Computed values

r²SCAN gives the (11-23) surface of SrAuP in P63/mmc a surface energy per unit area of 0.81 J/m2.
r²SCAN predicts that ordered Ga₁.₅Al₀.₅O₃ in No. 33 has a net magnetic moment μ of 0.00 μB per atom.
r²SCAN gives AgZn₅C₃ in No. 26 (nonmagnetic calculation) a ρ_calc of 6.54 g cm⁻³, an E_coh of 3.66 eV per atom and a Fermi-level density of states of 0.132 per eV per atom.
r2SCAN+rVV10 gives ReNBr in Pmmn a formation energy from the elements of 0.00 eV per atom.
r²SCAN gives Y₂Ti₃B₂ in No. 14 a largest local moment of 1.25 μB, a magnetization of 0.10 T, a Fermi-level spin polarization magnitude of 2 % and an E(lowest non-FM order) − E(FM) of -63 meV per magnetic atom.
r²SCAN predicts that ZrMoN₂ (101̄1) in No. 194 has a workfunction of 2.97 eV.
Measurements on CdTe (F-43m) find a volume of 34.01 Å³/atom (diffraction). HSE06+D3 gives CdTe in No. 205 a mean atomic volume of 30.1 Å³ per atom.
r²SCAN predicts that FeBeSi in No. 43 has a formation energy from the elements of -0.27 eV per atom.
r²SCAN predicts that the (100) surface of Ba2LaPaO6 in Fm-3m (remark: perhaps lowered by a distortion) has a surface energy per unit area of 0.76 J/m2.
r²SCAN gives ScCoPdSn in No. 129 a formation energy from the elements of -0.65 eV per atom.
r2SCAN+rVV10 gives CuSnP in No. 62 a formation energy from the elements of -0.04 eV per atom.
G0W0 with the Bethe-Salpeter equation (from r2SCAN) gives Ba₃Nb₂O₈ in No. 15 a calculated G0W0+BSE optical gap of 5.76 eV, an energy of the lowest-lying direct excitonic state at the G₀W₀+BSE level of 5.77 eV and a calculated excitonic binding energy entering the optical bandgap of 1.06 eV.
r²SCAN gives LiScRhBi in No. 216 a mean atomic volume of 17.5 Å³ per atom.
Experiment gives GaP (F-43m) a shear modulus of 55.3 GPa (isotropic average of measured elastic constants) and a Young's modulus of 139 GPa (polycrystal, 298 K). r²SCAN gives zinc-blende GaP in F-43m a shear modulus of elasticity of 58 GPa and a Young's modulus of elasticity of 142 GPa.
r²SCAN gives TiGe₅ in No. 63 a net magnetic moment μ of 0.00 μB per atom.
PBEsol+DMFT at 600 K, paramagnetic gives NaY2RuO6 in P21/c (double counting: following, bands: pbesol, kelvin: 600) a calculated energy gap of the paramagnetic state from dynamical mean-field theory of 1.1 eV, a largest long-lived local moment along one axis in paramagnetic DMFT of 2.37 μB and a largest equal-time local moment ⟨m_z²⟩^(1/2) from dynamical mean-field theory (DMFT) of 2.69 μB.
r²SCAN gives Li₂Ru₂Si₂B in No. 139 a ρ_calc of 4.42 g cm⁻³, a decomposition energy (negative if stable) of 250 meV atom⁻¹, an E_coh of 4.71 eV per atom and a Fermi-level density of states of 0.30 per eV per atom.
r²SCAN gives ordered Ga₀.₈Al₀.₂As in No. 82 a ρ_calc of 4.96 g cm⁻³, a decomposition energy (negative if stable) of 2 meV atom⁻¹ and an E_coh of 3.42 eV per atom.
r²SCAN gives Ni3Mo8N12 in C2/m a ρ_calc of 8.05 g cm⁻³, a decomposition energy (negative if stable) of 54 meV atom⁻¹, an E_coh of 5.47 eV per atom and a Fermi-level density of states of 0.16 per eV per atom.
r2SCAN+U gives Fe₂VO₅ in No. 14 a largest local moment of 3.94 μB, a magnetization of 0.00 T and an E(lowest non-FM order) − E(FM) of -73 meV per magnetic atom.
r²SCAN gives Li₃WO₄(OH) in No. 2 a formation energy from the elements of -2.18 eV per atom.
r2SCAN+rVV10 predicts that Ta(CN2)N in Pm has a mean atomic volume of 12.6 Å³ per atom.
r²SCAN gives LaYCrO₆ in No. 9 a formation energy from the elements of -3.02 eV per atom.
r²SCAN gives ScGa₂AlO₆ (0001) in No. 146 a surface energy per unit area of 1.48 J/m2.
r2SCAN+D4 predicts that BiSb (401) in No. 12 has a surface energy per unit area of 0.36 J/m2.
r²SCAN gives Zr3Cu5 in P21 a ρ_calc of 7.79 g cm⁻³, a decomposition energy (negative if stable) of 56 meV atom⁻¹, an E_coh of 4.69 eV per atom and a Fermi-level density of states of 0.68 per eV per atom.
r²SCAN predicts that CdGa2O2 in P-3m1 has a mean atomic volume of 15.6 Å³ per atom.
r²SCAN gives Nb₃V₂Mn₇ (112̄6) in No. 160 a surface energy per unit area of 2.26 J/m2.
In the lab, CoO (Fm-3m) shows a Young's modulus of 170 GPa. In the lab, CoO (cubic, Fm-3m) shows a shear modulus of 71.3 GPa (single crystal, 298 K, Hill average from single-crystal moduli). r2SCAN+U predicts that wurtzite CoO in No. 186 has a shear modulus of elasticity of 35 GPa and a Young's modulus of elasticity of 97 GPa.
r²SCAN predicts that Cu₃Zn₂O₅ in No. 3 has a largest local moment of 0.62 μB and an E(lowest non-FM order) − E(FM) of -48 meV per magnetic atom.
r2SCAN0 gives Li₂Ca₂NdYF₁₂ in No. 5 a formation energy from the elements of -4.15 eV per atom.
r2SCAN+rVV10 gives NiSi₂S₅ in No. 62 a largest local moment of 1.38 μB, a magnetization of 0.00 T and an E(lowest non-FM order) − E(FM) of -63 meV per magnetic atom.